formula; symmetry; system; expt.; method; bulk modulus [GPa]
fluorite-type SnO2; Fm-3m; -; SnO2 (P42/mnm): bulk modulus = 203 GPa (polycrystal, ultrasonic); PBE; 187
Fe2Co3Pt3; P4mm; -; -; PET-OMat-S (machine-learned potential); 143
cubic SrSnO3; -; at 12 GPa; -; PBE; 198
Hg5S3Te2; R3m; -; -; Stillinger-Weber (force field); 53